Simulation summary

| Formula | Space group | System | expt. | Method | Remark | Result |
|---|---|---|---|---|---|---|
| Pt3Tl | P6_3/mmc, hexagonal | (10-10) facet | - | RPBE | - | adsorption energy of O by RPBE 1.77 eV; adsorption energy of OH by RPBE 0.76 eV; adsorption energy of O less that of OH by RPBE 1.01 eV |
| Ba2BiGaO6 | Fm-3m, cubic | - | - | HSE06 hybrid DFT | - | calculated least direct gap 0.31 eV |
| SrMg5Zn12N12 | P-31m | - | - | HSEsol | - | calculated band gap 1.5 eV |
| Nb3Al2C2 | I4/mmm, tetragonal | (112) facet | - | r2SCAN meta-GGA | - | work function 3.7 eV |
| PbCu16In8B7Se31Br | P1, triclinic | - | - | r2SCANh | - | calculated band gap 1.4 eV |
| BaCu2ZrS4 | P2221 | - | - | r2SCAN+rVV10 | - | shear modulus 20 GPa; Young's modulus 51 GPa |
| NaRhIrP | Cmcm, orthorhombic | - | - | DFT (PBEsol) | - | formation energy -0.3 eV per atom |
| Cu2Al2TeSe3 | Fmm2, orthorhombic | - | - | HSE06+D3 | - | calculated band gap 1.8 eV |
| KNd2Co2Si2 | P4/nmm, tetragonal | - | - | r2SCAN+rVV10 | - | volume 25 Å³ per atom |
| In4GaAs5 | I-4, tetragonal | - | In0.8Ga0.2As (alloy, zinc blende, F-43m): band gap = 0.56 eV (film, 77 K, photoluminescence), band gap = 0.51 eV (film, 300 K, photoluminescence) | HSE06 hybrid DFT | - | calculated least direct gap 0.58 eV; calculated band gap with spin-orbit coupling 0.46 eV |
| SrCa(O2)2 | P2_1/c, monoclinic | - | - | HSEsol | - | calculated band gap 5.4 eV |
| Y3BiO3 | C2/m, monoclinic | (31-2) facet | - | r2SCAN meta-GGA | - | surface energy 0.7 J/m² |
| PbLa2S4 | I-42d | - | - | HSE06 hybrid DFT | - | calculated band gap 2.8 eV |
| ThMn7Pt23Au | Amm2 | - | - | r2SCAN meta-GGA | - | largest atomic moment 4.17 μB; magnetisation 0.77 T; size of the spin polarisation at Fermi level 11 %; lead of parallel spins over the best other order 12 meV per magnetic atom |
| Sr3As4Te4 | Pmn21 | - | - | r2SCAN+rVV10 | - | density 5.03 g/cm³; cohesive energy 3.62 eV/atom |
| Nd6O7Se2 | P2/m, monoclinic | - | - | HSE06 hybrid DFT | 4f levels left out | calculated least direct gap 2.74 eV |